Computed values

At the DFT (r2SCAN) level, wolframite-type indium vanadate shows an average electron effective mass of 2.84 m₀.
At the DFT-PBEsol level, SnFe5 in Cmmm shows an E_f of 0.09 eV per atom.
At the DFT (r2SCAN) level, GaZnAgS3 in Cm ((001) plane strained biaxially by +1%) shows an average volume per atom of 21.0 Å³/atom.
At the DFT (r2SCAN) level, In3BNAs3 in Cm shows a D_calc of 5.736 g/cm³, a mean distance to the closest neighbouring atom of 2.144 Å, a lattice parameter a of 12.84 Å, a lattice parameter b of 3.920 Å, a c lattice constant of 6.900 Å and a ∠(a, c) of the conventional cell of 97.88 degrees.
At the hybrid DFT (HSE06) level, GaIn2BN4 in Amm2 shows a calculated E_g of 1.36 eV.
At the DFT (LDA) level, NbLiN2 in R-3m shows an average volume per atom of 12.1 Å³/atom.
According to DFT (r2SCAN), Cs2SiF6 (cesium hexafluorosilicate) in Fm-3m ((111) plane strained biaxially by -1%) has an average volume per atom of 19.3 Å³/atom. In the lab, unstrained Cs2SiF6 (Fm-3m) shows a volume of 19.52 Å³/atom (diffraction).
According to DFT-PBEsol, Cr2VTiN4 in Pm (remark: doubtful: it relaxed to a cell whose proportions differ from the given one's by over 8%) has an E_f of -1.07 eV per atom.
According to DFT (LDA), Pb in Im-3m (+0.5% uniaxial strain along [001]) has an average volume per atom of 28.9 Å³/atom. Experiment gives unstrained Pb (Fm-3m) a volume of 30.33 Å³/atom (diffraction).
At the LAK level, Si2H2Cl4 in P21/c (remark: doubtful) shows a harmonic average of the effective mass of holes over crystal directions of 5.921 m₀.
According to hybrid DFT (HSE06), Mo2VTiO6 in R3 (+2% [0001] uniaxial strain) (remark: doubtful) has a magnetic moment per atom of 0.10 Bohr magnetons per atom.
At the DFT (LDA) level, Mo2Ge in P-31m shows a density of states within about 0.2 eV of the Fermi energy of 0.533 states/eV per atom.
At the DFT-PBEsol level, Sr3CaAu6Ag2 in F222 (at 0.5 GPa) shows a density of states within about 0.4 eV of the Fermi energy of 0.348 states/eV per atom.
At the hybrid DFT (HSE06) level, CrSiO3 in Pmma (on the lattice of ZnSiO3) shows a highest spin moment of any atom of 3.677 Bohr magnetons.
At the DFT-PBEsol level, AgZn2Au in P4/mmm shows an average volume per atom of 15.3 Å³/atom. Experiment gives AgZn2Au (Fm-3m) a volume of 15.60 Å³/atom (diffraction).
According to DFT-PBEsol, Ta2NaKO6 in Amm2 ((100) plane strained biaxially by +3%) has a static dielectric constant κ of 36.9.